| Crystal | Space group | Case | Theory | Remark | Top optical phonon [cm-1] | measured |
|---|---|---|---|---|---|---|
| tetragonal PbMgCs<sub>2</sub>S<sub>4</sub> | I-42m, No. 121 | - | DFT (PBEsol) | without LO-TO splitting | 325 | - |
| SbTlF6 | R-3 | - | hybrid DFT (HSE06) | without LO-TO splitting | 633 | - |
| orthorhombic AlIn<sub>2</sub>BAs<sub>4</sub> | Amm2, No. 38 | - | PET-OMat-S (machine-learned potential) | without LO-TO splitting | 516 | - |
| Nb4Mo | I4/m | +1% biaxial strain in the (001) plane | DFT (PBEsol) | without LO-TO splitting | 224 | - |
| trigonal AlGeO<sub>3</sub> | P-31m, No. 162 | - | DFT (r2SCAN) | without LO-TO splitting | 822 | - |
| AlN | P42/mnm | +2% biaxial strain in the (110) plane | DFT (PBEsol) | without LO-TO splitting | 778 | AlN (F-43m): highest zone-centre phonon 646 cm⁻¹ (film, infrared spectroscopic ellipsometry) |
| tetragonal Ir<sub>2</sub>FeTa | I-4m2, No. 119 | - | hybrid DFT (HSE06) | not the ground state; without LO-TO splitting | 251 | - |
| monoclinic W<sub>3</sub>MoO<sub>12</sub> | Pm, No. 6 | (001)-plane biaxial strain: +0.8% | DFT (r2SCAN) | without LO-TO splitting | 1040 | - |